Simulation summary

crystal; space group; measured; theory; mean atomic volume [A^3/atom]
SnO2; P6222, no. 180; SnO2 (P42/mnm): volume 11.92 Å³/atom (diffraction); rigid-ion Morse (force field); 24.0
ordered ZnS0.5Se0.5; R3m, no. 160; -; PET-OMAD-S (machine-learned potential); 20.8
Bi2Sb2Se3Te3; C2/m, no. 12; -; PET-MAD-S 1.6+D3(BJ) (machine-learned potential); 30.8
Fe2Co2PdPtMnNi; R3m, no. 160; -; DFT-PBE; 13.0
Fe2MoNi2; C2/m, no. 12; -; EAM (force field); 12.5
HT-clinoenstatite MgSiO3; -; MgSiO3 (Pbca): volume 10.39 Å³/atom (diffraction); rigid-ion Morse (force field); 11.0
CsRbH2; R-3m; -; MACE-MPA-0 (machine-learned potential); 29.4
Pb4SnSeTe3S; Imm2; -; PET-MAD-S 1.6 (machine-learned potential); 32.0
AlIn3Ga2As6; P1, no. 1; -; DFT-PBEsol; 25.3
SrMgSeTe; R3m; -; DFT-PBE; 28.8
Mg3ZnCd6In6; P1, no. 1; -; DFT-PBEsol; 22.0
Li3Ag; Fm-3m, no. 225; -; PET-OMat-S (machine-learned potential); 16.8
ordered In0.5Al0.5Sb; Pmn21, no. 31; -; DFT-PBEsol; 31.8
InGa2AlP4; Cm, no. 8; -; DFT (r2SCAN); 21.6
ScGa2AlO6; R3; -; SevenNet-0+D3(BJ) (machine-learned potential); 10.0
Sc4AlGaN6; C2/m, no. 12; -; SevenNet-l3i5 (machine-learned potential); 10.9
Nb3CN2; Amm2, no. 38; -; DFT-PBE; 11.8
Zn2CdHgS4; P-42m, no. 111; -; MACE-MPA-0 (machine-learned potential); 23.2
Y2PN; P4/mmm, no. 123; -; DFT (r2SCAN); 19.0
KAg3Se2; C2/m, no. 12; volume 23.98 Å³/atom (diffraction); DFT-PBE; 24.9
MnRhP4; P2/m, no. 10; -; CHGNet 0.3.0 (machine-learned potential); 13.9
PtAu3; C2/m, no. 12; -; SevenNet-l3i5 (machine-learned potential); 17.4
VNbO4; I-4m2; -; MACE-MPA-0 (machine-learned potential); 12.9
α-GeTe; R3m; GeTe (Fm-3m): volume 27.27 Å³/atom (diffraction); DFT-PBEsol; 27.4